DFT results

MgTa2O6 (P42/mnm), +2.4% uniaxial strain along [001] by HSE06@PBE → calculated smallest valence-to-conduction band gap at the same k-point 4.829 eV; vs experimental value: unstrained MgTa2O6 (P42/mnm): band gap 4.28 eV (absorption edge in optical transmission)
CaSrHf2O6 (Amm2) by PBE0@PBE → calculated smallest valence-to-conduction band gap at the same k-point 6.824 eV
cubic lithium iodide by B3LYP → calculated smallest valence-to-conduction band gap at the same k-point 5.749 eV; vs experimental value: band gap 6.1 eV (rock salt, mostly low-temperature values)
Cu3BiP2Cl2 (Fmm2), at 3 GPa by RPBE → calculated smallest valence-to-conduction band gap at the same k-point 0.498 eV